Task: estimate the DFT-PBEsol result for intermetallic FeCoNi in I4mm, #107 (at 16 GPa).
Answer: net spin moment 1.56 μB per atom
Experimentally, Fe0.3333Co0.3333Ni0.3333 (alloy, Fm-3m) at ambient pressure has a saturation moment per atom of 1.7 μB (5 K, SQUID magnetometry).

Task: estimate the DFT (LDA) result for SnZrS2 (tin zirconium sulfide) in R-3m, #166 (at 0.5 GPa).
Answer: cell volume per atom 21.0 A^3/atom

Task: estimate the PBEsol+D3(BJ) result for GeSiCSn in Pmn21 (-2% uniaxial strain along [001]) (remark: doubtful: the gap is so narrow that the bands may be crossed or inverted).
Answer: calculated minimum direct energy gap 0.048 eV

Task: estimate the DFT (r2SCAN) result for intermetallic HgSn2 in Fm-3m, #225.
Answer: single-crystal elastic constant C11 57.38 GPa, single-crystal elastic constant C12 48.67 GPa and single-crystal elastic constant C44 -12.84 GPa

Task: estimate the DFT (LDA) result for alpha-Sn.
Answer: cell volume per atom 33.9 A^3/atom
In the lab, it shows a volume of 34.19 Å³/atom (diffraction).

Q: What does r2SCAN+rVV10 give for SnPdTe2S2 in P2/m?
A: The D(E) averaged from about 0.2 eV below to about 0.2 eV above E_F is 0.193 states/eV per atom.

Q: What does DFT-PBEsol give for ScGaN2 (scandium gallium nitride) in P3m1, #156?
A: The conduction-band effective mass is 0.21 m₀.

Task: estimate the PET-OMat-S (machine-learned potential) result for InGaAlAs3 (indium gallium aluminum arsenide) in P3m1, #156.
Answer: bulk modulus K 56 GPa

Task: estimate the DFT (r2SCAN) result for InGa2P2As in P3m1 (at 6 GPa).
Answer: a 3.905 Å, length of lattice vector c 9.690 Å, mass per unit volume 5.076 g/cm^3 and nearest-neighbor distance averaged over all atoms 2.372 Å

Task: estimate the DFT-PBE result for AuCuO2 in R-3m.
Answer: D(E) averaged from about 0.2 eV below to about 0.2 eV above E_F 0.501 states/eV per atom and avg. Fermi velocity v_F 3.232 10⁵ m/s

Task: estimate the PBE+D3(BJ) result for LiAg2F6 (lithium silver fluoride) in P321, #150.
Answer: D(E) averaged from about 0.2 eV below to about 0.2 eV above E_F 0.447 states/eV per atom

Q: What does DFT-PBEsol give for Ni5Pt3Ge3Si5 in Pm, #6 (+1.5% biaxial strain in the (001) plane)?
A: The cell volume per atom is 13.7 A^3/atom.

Q: What does MACE-MPA-0 (machine-learned potential) give for Ge2Sb2SeTe4 in Cm, #8 (-3% biaxial strain in the (010) plane)?
A: The cell volume per atom is 30.2 A^3/atom.

Q: What does MEAM (force field) give for L10 PdCo (+2% biaxial strain in the (001) plane)?
A: The strain energy is 18.20 meV/atom and the ⟨σ_∥⟩ (tension positive) is 10.87 GPa.

Task: estimate the DFT-PBEsol result for VSnS4 (vanadium tin sulfide) in Imma, #74.
Answer: net spin moment 0.13 μB per atom

Q: What does rVV10 give for AlGaB2N4 in Cm, #8 (-2% biaxial strain in the (100) plane)?
A: The calculated energy band gap is 4.11 eV.